Calculated properties

* Se (P3121), at 1.5 GPa: hybrid DFT (HSE06) calculated band gap 0.87 eV; vs measured: Se (hexagonal, P3121) at ambient pressure: band gap = 1.75 eV (approximate value, optical)
* Ga3PAs2 (Imm2, no. 44), on the lattice of In3PAs2: r2SCAN+rVV10 calculated band gap 0.00 eV
* cubic barium zirconate (Pm-3m, no. 221): GW (G0W0@LDA) calculated band gap 4.73 eV; vs measured: band gap = 4.93 eV (powder, diffuse reflectance)
* aluminum nitride (AlN) (Fm-3m, no. 225): DFT-PBE calculated band gap 4.41 eV; vs measured: AlN (phase not stated): band gap = 6.3 eV (5 K)
* ZnNb2Se6 (P42/mnm), at 8 GPa: DFT-PBE calculated band gap 0.00 eV
* W3MoO12 (P4), -1.5% biaxial strain in the (001) plane: HSE06@PBE calculated band gap 2.49 eV
* Y-Pd-In-Sn compound Y2PdInSn4 (P4/mmm, no. 123): revPBE calculated band gap 0.00 eV
* 2H-tungsten diselenide, -3.6% biaxial strain in the (0001) plane: PBE0@PBE calculated band gap 1.95 eV; vs measured: unstrained WSe2 (2H, P63/mmc): band gap = 1.2 eV (bulk, indirect)
* hafnium disulfide (HfS2) (P-3m1, no. 164), on the lattice of PtS2: LAK calculated band gap 0.00 eV; vs measured: unstrained HfS2 (1T layered, P-3m1): band gap = 2.0 eV
* hafnium tungsten oxide HfWO4 (P4/mmm, no. 123), +0.75% uniaxial strain along [001]: SCAN calculated band gap 0.00 eV
* ordered In0.5Al0.5Sb (P3m1, no. 156), +1.5% uniaxial strain along [11-20], other dimensions held: DFT-PBEsol calculated band gap 0.30 eV
* Fe-Co-Pd compound Fe2CoPd (P4/mmm, no. 123), +3% shear strain between [100] and [001]: DFT-PBEsol calculated band gap 0.00 eV
* ilmenite sodium bismuthate: DFT-PBE calculated band gap 1.11 eV; vs measured: band gap = 2.62 eV
* L12 PaIr3, -1.2% biaxial strain in the (001) plane: WC calculated band gap 0.00 eV
* ordered In0.75Ga0.25P (P-43m, no. 215): SCAN calculated band gap 1.13 eV; vs measured: In0.75Ga0.25P (P63mc): band gap = 1.6 eV (nanostructure, 10 K, photoluminescence assigned to band-to-band emission)
* titanium tantalum niobium nitride Ti2TaNbN4 (P2/m, no. 10), at 8 GPa: vdW-DF-cx calculated band gap 0.00 eV
* magnesium tin oxide MgSn3O4, nanosheet: HSE06@PBE calculated band gap 3.52 eV
* yttrium gallium indium nitride Y2GaInN4 (Cm, no. 8), on the lattice of Y2ScInN4: DFT-PBE calculated band gap 0.87 eV
* 2H-germanium carbide, started as wurtzite: HSE06@PBE calculated band gap 3.22 eV
* wurtzite zinc selenide: DFT-PBEsol calculated band gap 1.07 eV; vs measured: band gap = 2.8 eV (wurtzite, 0 K, direct)
* ordered W0.25Mo0.75Se2 (Pm, no. 6): DFT (LDA) calculated band gap 0.00 eV
* copper scandium aluminum oxide Cu2ScAlO4 (P-3m1, no. 164): hybrid DFT (HSE06) calculated band gap 3.26 eV
* GeSb2Se4, nanosheet: DFT-PBE (remark: doubtful: the gap is so narrow that the bands may be crossed or inverted) calculated band gap 0.09 eV
* CdZnTe2 (P3m1): DFT (r2SCAN) calculated band gap 1.23 eV